Computed values

## Ba3HfTiSnO9 (P3m1)
r²SCAN results
lowest ω_opt(Γ) (< 0 if imaginary): 94.77 1/cm
average ε∞: 4.688
n∞ (orientational average): 2.165
signed birefringence (nε − nω): -0.010

## Y2Ir2Ga (Immm)
HSE06 results
calculated band-gap energy: 0.0 eV

## FeRhCoSi (F-43m), +2% uniaxial strain along [001], other dimensions held
HSE12s results
density of electronic states g(E) within roughly 0.2 eV on either side of the Fermi level: 0.122 states/eV per atom
near-EF spin polarization: 100 %
largest single-site spin moment (m_max): 3.704 μ_B
strain energy: 4.326 meV atom⁻¹
σ (uniaxial, tension positive): 5.528 GPa

## PtPd2Cu (Cmmm)
MS2 results
density of electronic states g(E) within roughly 0.2 eV on either side of the Fermi level: 0.913 states/eV per atom
mean Fermi velocity ⟨vF⟩: 4.089 10⁵ m/s

## Sc4O2SbTe (P-6m2)
vdW-DF2 results
density of electronic states g(E) within roughly 0.2 eV on either side of the Fermi level: 0.498 states/eV per atom

## BaCaCdS3 (Cmcm)
r2SCAN+D3(BJ) results
remark: doubtful: it includes the strain energy of another functional's geometry
formation energy: -1.9 eV atom⁻¹

## ZnS (P3m1)
HSE06 results
calculated band-gap energy: 3.4 eV
experiment: ZnS (cubic, F-43m): band gap = 3.8 eV (single crystal)

## Ta3MoCo2 (Fmm2)
PET-OMat-S (machine-learned potential) results
formation energy: -0.2 eV atom⁻¹

## ZrZnAl2 (Cmmm)
PBEsol results
density of electronic states g(E) within roughly 0.4 eV on either side of the Fermi level: 0.266 states/eV per atom
highest phonon frequency at q = 0 for the cell used in the calculation: 349.4 1/cm

## In2Al2P3Sb (Pmm2)
PBEsol results
bulk modulus B0: 68 GPa

## Bi3AsS6 (R3m)
r2SCAN+D3(BJ) results
crystal density: 6.043 g/cc
mean NN distance: 2.707 Å
unit-cell parameter a: 3.911 Å
cell length c: 55.65 Å
first-shell ⟨d⟩ at the S site: 2.787 Å

## MgZnO2 (P-4m2), at 1.5 GPa
AM05 results
calculated direct band gap: 2.053 eV
experiment: MgZnO2 (alloy, P63mc): band gap = 4.5 eV (film)

## Cd7Se3Te4 (R3m), on the lattice of Hg7Se3Te4
PET-MAD-S 1.6 (machine-learned potential) results
lowest ω_opt(Γ) (< 0 if imaginary): 16.38 1/cm

## Ni2CuAl (Pmmm)
LDA results
density of electronic states g(E) within roughly 0.2 eV on either side of the Fermi level: 0.350 states/eV per atom
mean Fermi velocity ⟨vF⟩: 5.290 10⁵ m/s

## Sr2AgAs (R-3m)
HSE06 results
volume per atom: 35 Å³/atom

## BaPbCdO2Br2 (Cm)
TASK results
calculated direct band gap: 4.094 eV

## Pd2Cu2Sn (I4mm), on the lattice of Au2Cu2Sn
HSE06 results
remark: without LO-TO splitting
ω_max(Γ): 150 1/cm

## L12 PdCu3 (Pm-3m), at 3 GPa
MEAM (force field) results
lowest ω_opt(Γ) (< 0 if imaginary): 130.3 1/cm

## AuAg (Pmmn)
PBEsol results
bulk modulus B0: 145 GPa

## Ti4SiC2S (P-6m2)
PET-OMat-S (machine-learned potential) results
lowest ω_opt(Γ) (< 0 if imaginary): 131.2 1/cm

## MgHfNiPd (Cmm2)
PBEsol results
bulk modulus B0: 106 GPa

## CoPt3Si8 (Pm-3m)
AM05 results
density of electronic states g(E) within roughly 0.4 eV on either side of the Fermi level: 0.184 states/eV per atom
formation energy referenced to the Fm-3m phases of CoSi2 and PtSi2: -12.00 meV atom⁻¹

## ordered Ga0.75Al0.25P (Pmm2), in the Ga3AlAs4 lattice
r²SCAN results
calculated direct band gap: 1.664 eV

## ordered Al0.25In0.75S (Pm-3m)
HSE06 results
volume per atom: 21 Å³/atom